First-principles data

Calculations on Al4ZrGeS10 in Amm2, orthorhombic (+1% biaxial strain in the (100) plane) with DFT (PBEsol) yield a mean atomic volume of 20.8 Å³ per atom.
Calculations on Ca2Pb4Se3S3 in P2/m, monoclinic with DFT (r2SCAN) yield an orientationally averaged effective hole mass (harmonic average) of 0.248 mₑ, a polycrystalline shear modulus in the Voigt-Reuss-Hill approximation of 31.84 GPa, a Young's modulus (Voigt–Reuss–Hill average) of 80.06 GPa, a Voigt-Reuss-Hill Poisson ratio ν_VRH of 0.257 and a longitudinal sound speed in the polycrystalline material of 3.920 km/s.
With DFT (r2SCAN), we obtain for MnPtO3 in R-3, rhombohedral a mass density of 8.701 g/cm3, a mean NN distance of 2.039 Å, a lattice parameter a of 5.283 Å, a c-axis lattice parameter of 14.12 Å and a mean bond length between the Mn site and its 6 nearest neighbours of 2.184 Å.
Calculations on VIrCoGa in F-43m, cubic with N12 yield a magnetic moment per atom of 0.50 μB/atom.
Calculations on Ru3Pt2Ni in P3m1 with hybrid DFT (HSE06) yield a ΔH_f of 0.12 eV/atom.
With DFT-LDA, we obtain for Zr2VNiGe2 in P-4m2, tetragonal a min. optical phonon freq. at Γ (imag. as negative) of 94.66 1/cm.
With BLYP, we obtain for Co2AuAl4 in Imm2, orthorhombic a computed bandgap of 0.00 eV.
Calculations on Y4Pt3Ga in Pmm2, orthorhombic (-1% biaxial strain in the (001) plane) with HISS+SOC yield a mean atomic volume of 22.3 Å³ per atom.
Calculations on BaCaCuZn4Ge3 in P-4m2 (-1.5% biaxial strain in the (001) plane) with PET-OMat-S (machine-learned potential) yield a mean atomic volume of 20.2 Å³ per atom.
With hybrid DFT (HSE06), we obtain for Mn3FePt4 in P4/mmm, tetragonal (on the lattice of Mn3FeCo4) a computed bandgap of 0.00 eV.
Calculations on Sr2PbO4 (strontium orthoplumbate) in I4/mmm, tetragonal with MACE-MPA-0+D3(BJ) (machine-learned potential) yield a mean atomic volume of 16.4 Å³ per atom. In experiments on Sr2PbO4 (Pbam), the volume is 15.47 Å³/atom (diffraction).
With DFT (r2SCAN), we obtain for Pd3In in Pm-3m, cubic (+1.6% uniaxial strain along [111]) a density of states within about 0.2 eV of the Fermi energy of 0.758 states/eV per atom, an average Fermi velocity of 3.696 10⁵ m/s, a ΔE vs. the undeformed cell of 2.140 meV atom⁻¹ and a uniaxial stress σ (positive in tension) of 2.733 GPa.
With r2SCAN+D3(BJ), we obtain for C16H10CdN4O2 in P-1, triclinic a mean atomic volume of 10.0 Å³ per atom.
Calculations on Ti7Bi in I4/mmm, tetragonal (+3% biaxial strain in the (110) plane) with rMS-RPBEl yield a computed bandgap of 0.00 eV.
Calculations on MgCd2Te3 in P3m1, trigonal with DFT (PBEsol) yield an orientationally averaged effective hole mass (harmonic average) of 0.217 mₑ.
With DFT (r2SCAN), we obtain for TiPd2 in I4/mmm, tetragonal a density of states within about 0.2 eV of the Fermi energy of 0.651 states/eV per atom and an average Fermi velocity of 3.382 10⁵ m/s.
Calculations on NiBiF5 in C2/c, monoclinic (spins up-down-up-down) with DFT (PBEsol) yield a magnetic moment per atom of 0.00 μB/atom.
With DFT (r2SCAN), we obtain for TaCo2 in Fd-3m, cubic (-1.5% biaxial strain in the (001) plane) a density of states within about 0.2 eV of the Fermi energy of 0.784 states/eV per atom, a DOS spin polarization near E_F of 22.57 % and a maximum spin magnetic moment on a single atom of 1.495 Bohr magnetons.
With PET-OMat-S+D3(BJ) (machine-learned potential), we obtain for Sb2S2Se in R-3m, rhombohedral a bulk modulus K of 40 GPa.
With WC, we obtain for Ba3BiO in Pm-3m, cubic (+2% biaxial strain in the (111) plane) a density of states within about 0.2 eV of the Fermi energy of 0.492 states/eV per atom, a ΔE vs. the undeformed cell of 6.034 meV atom⁻¹ and a direction-averaged in-plane stress σ_ip (positive for tension) of 1.474 GPa.
With DFT (PBEsol), we obtain for CoNiAgCu in Pmm2, orthorhombic (-1% uniaxial strain along [001]) a density of states within about 0.2 eV of the Fermi energy of 1.143 states/eV per atom, an average Fermi velocity of 2.414 10⁵ m/s, a DOS spin polarization near E_F of -65.01 %, a maximum spin magnetic moment on a single atom of 1.667 Bohr magnetons, a magnetocrystalline anisotropy K per atom (K > 0 for an easy axis) of 0.067 meV atom⁻¹ and an E_MCA/V (easy axis positive) of 0.882 MJ/m³.
Calculations on Pb4GeSi7 in P3m1, trigonal with hybrid DFT (HSE06) yield a computed bandgap of 0.00 eV.
With DFT (PBEsol), we obtain for Ta8Nb2Pd in C2/m (+1.6% uniaxial strain along [010]) a mean atomic volume of 17.4 Å³ per atom.
With DFT-LDA, we obtain for Li2ReCl6 in P-31m, trigonal (remark: not the ground state) an elastic constant C33 of 33.35 GPa, an elastic constant C44 of 6.07 GPa and a Voigt-Reuss-Hill Poisson ratio ν_VRH of 0.270.